Simulation summary

- monoclinic Ag₂CO₃, molybdenum atom occupying a silver lattice site (MoAg), on 1 of 12 sublattice sites: hybrid DFT (HSE06) calculated widest gap near the Fermi level 0.569 eV, calculated gap between filled and empty levels 0.569 eV, net spin moment of the cell 4.999 μB, largest spin moment on one atom 3.212 μB [expt.: undoped Ag2CO3 (monoclinic, P21/m): band gap = 2.5 eV]
- wurtzite-derived BeSiN₂, cobalt atom occupying a beryllium lattice site (CoBe), on 1 of 8 sublattice sites: HISS calculated widest gap near the Fermi level 5.555 eV, calculated gap between filled and empty levels 5.555 eV, net spin moment of the cell 3 μB, largest spin moment on one atom 2.491 μB
- orthorhombic AlNa₃As₂ [Ibam, #72], tin atom occupying an arsenic lattice site (SnAs), on 1 of 16 sublattice sites: hybrid DFT (HSE06) calculated widest gap near the Fermi level 0.553 eV, calculated gap between filled and empty levels 0.518 eV, net spin moment of the cell 1 μB, largest spin moment on one atom 0.248 μB
- monoclinic ordered W₀.₂Mo₀.₈Se₂ [Cm, #8], sulfur atom occupying a selenium lattice site (SSe) (site 2 of 10), on 1 of 20 sublattice sites: MGGAC calculated widest gap near the Fermi level 1.064 eV, calculated gap between filled and empty levels 1.064 eV [expt.: undoped W0.2Mo0.8Se2 (alloy, P63/mmc): smallest direct gap = 1.55 eV (single crystal, 300 K, A exciton transition energy, exciton binding not added, piezoreflectance)]
- α-Y₂Si₂O₇, neutral oxygen vacancy (VO) (site 2 of 14), 44-atom supercell: DFT (LDA) calculated widest gap near the Fermi level 2.788 eV, calculated gap between filled and empty levels 2.788 eV
- orthorhombic ZnCd₃Se₂Te₂ [Pmm2, #25], neutral zinc antisite on the cadmium site (ZnCd) (site 3 of 3), 32-atom supercell: hybrid DFT (HSE06) calculated widest gap near the Fermi level 1.340 eV, calculated gap between filled and empty levels 1.340 eV
- rhombohedral InK₂CsCl₆ [R3, #146]: mBJ calculated widest gap near the Fermi level 5.613 eV, calculated gap between filled and empty levels 5.613 eV
- tetradymite-type Sb₂SeTe₂ [R3̄m, #166], titanium atom occupying an antimony lattice site (TiSb), on 1 of 14 sublattice sites: r2SCAN0 (remark: doubtful) calculated widest gap near the Fermi level 0.762 eV, calculated gap between filled and empty levels 0.762 eV, net spin moment of the cell 1 μB [expt.: undoped Sb2SeTe2 (R-3m): band gap = 0.34 eV (296 K, optical transmission)]
- tetragonal VLiN₂ [I4̄2d, #122], tin atom occupying a vanadium lattice site (Sn_V), on 1 of 10 sublattice sites: r2SCAN+D3(BJ) calculated widest gap near the Fermi level 1.850 eV, calculated gap between filled and empty levels 0.000 eV
- monoclinic AlFeLa₂O₆ [C2/m, #12], zinc atom occupying an aluminum lattice site (ZnAl), on 1 of 4 sublattice sites: DD-RSH-CAM (remark: not the ground state) calculated widest gap near the Fermi level 3.985 eV, calculated gap between filled and empty levels 0.000 eV, net spin moment of the cell 19 μB, largest spin moment on one atom 4.325 μB
- orthorhombic HgBa₂S₃ [Pnma, #62]: hybrid DFT (HSE06) calculated widest gap near the Fermi level 2.364 eV, calculated gap between filled and empty levels 2.364 eV
- orthorhombic SnGe₂Si₃N₈ [Imm2, #44], phosphorus atom occupying a nitrogen lattice site (PN) (next to 2 Ge and 2 Si), on 1 of 16 sublattice sites: MS2 calculated widest gap near the Fermi level 0.997 eV, calculated gap between filled and empty levels 0.997 eV
- monoclinic Lu₂Si₂O₇ [P2₁/m, #11], neutral oxygen vacancy (VO) (site 5 of 5), 44-atom supercell: DFT-PBEsol calculated widest gap near the Fermi level 3.481 eV, calculated gap between filled and empty levels 3.481 eV [expt.: undoped Lu2Si2O7 (C2/m): optical gap = 7.15 eV (10 K, exciton peak in synchrotron VUV luminescence excitation)]
- monoclinic AlAsSe₃ [C2/m, #12]: rVV10 calculated widest gap near the Fermi level 0.600 eV, calculated gap between filled and empty levels 0.600 eV
- monoclinic ZnCu₂SiSTe₃ [Cm, #8], selenium atom occupying a tellurium lattice site (SeTe) (site 1 of 2), on 1 of 12 sublattice sites: r2SCAN+D3(BJ)-ATM calculated widest gap near the Fermi level 0.521 eV, calculated gap between filled and empty levels 0.521 eV
- CrF5 [C2/c]: hybrid DFT (HSE06) (remark: doubtful) calculated widest gap near the Fermi level 2.425 eV
- PbCd3S4 [Pm]: DD-r2SCANH calculated widest gap near the Fermi level 2.235 eV, calculated gap between filled and empty levels 2.235 eV
- tetragonal WBi₂O₆ [P4₂/mnm, #136]: hybrid DFT (HSE06) calculated widest gap near the Fermi level 2.419 eV, calculated gap between filled and empty levels 2.419 eV
- cubic V₂HfO₇ [Pa3̄, #205]: vdW-DF-C09 calculated widest gap near the Fermi level 2.665 eV, calculated gap between filled and empty levels 2.665 eV
- trigonal VInBaF₆ [P3m1, #156]: optB88-vdW (remark: doubtful) calculated widest gap near the Fermi level 1.360 eV
- trigonal Al₃GaIn₄N₈ [P3m1, #156], tin atom occupying an aluminum lattice site (SnAl) (site 3 of 3), on 1 of 9 sublattice sites: r2SCAN-L calculated widest gap near the Fermi level 0.227 eV, calculated gap between filled and empty levels 0.000 eV
- trigonal Al₆N₅P [P31m, #157], neutral nitrogen antisite on the aluminum site (NAl) (site 2 of 3), 36-atom supercell: hybrid DFT (HSE06) calculated widest gap near the Fermi level 1.989 eV, calculated gap between filled and empty levels 1.989 eV
- monoclinic PtSnS₃Se [Cm, #8], neutral tin antisite on the platinum site (SnPt), 36-atom supercell: rev-vdW-DF2 calculated widest gap near the Fermi level 0.543 eV, calculated gap between filled and empty levels 0.543 eV
- monoclinic AlInAsSb [Pm, #6], selenium atom occupying an antimony lattice site (SeSb) (next to 1 Al and 3 In), on 1 of 6 sublattice sites: hybrid DFT (HSE06) calculated widest gap near the Fermi level 0.727 eV, calculated gap between filled and empty levels 0.000 eV